Simulation summary

According to HSEsol, KLa2NbO6 (C2/m, monoclinic) (+2% biaxial strain in the (001) plane, other dimensions held) has a computed smallest direct gap of 5.264 eV, an energy relative to the unstrained cell of 9.407 meV/atom and a mean in-plane stress, positive in tension of 4.621 GPa. According to DFT (LDA), Ti2Au (I4/mmm) has an elastic constant C13 of 155.5 GPa, an elastic constant C33 of 187.2 GPa, an elastic constant C44 of 99.43 GPa, a Poisson's ratio (Hill average) of 0.352, a longitudinal speed of sound in a polycrystal of 4.835 km/s and a transverse speed of sound in a polycrystal of 2.308 km/s. At the DFT-PBEsol level, Zr2AlB6 (R-3m, rhombohedral) shows a density of states within about 0.4 eV of the Fermi level of 0.164 states/eV per atom, a shear modulus (Hill average) of 193.2 GPa, a Young's modulus (Hill average) of 452.6 GPa, a highest zone-centre vibration of the computed cell of 879.3 cm⁻¹, an energy of mixing from ZrB2 and AlB2 in the P6/mmm structure of 56.59 meV/atom and a Poisson's ratio (Hill average) of 0.171. According to DFT (r2SCAN), Ca2CuN2 (I4/mmm, tetragonal) has a phonon-limited resistivity at 300 K of 26.6 μΩ cm. According to DFT (r2SCAN), Ti3NbZn2 (P4/mmm, tetragonal) has an energy of formation of -0.13 eV/atom. According to mBEEF, Sn2OBr2 (C2/m) has a hole mass (harmonic mean over directions) of 0.783 m_e. According to DFT-PBEsol, MgAu2Al (P4/mmm, tetragonal) has a volume of 16.6 Å³/atom. According to DD-RSH-CAM, half-Heusler ZrIrSb has a computed band gap of 1.89 eV. In experiments on it, the optical gap is 1.9 eV (diffuse reflectance).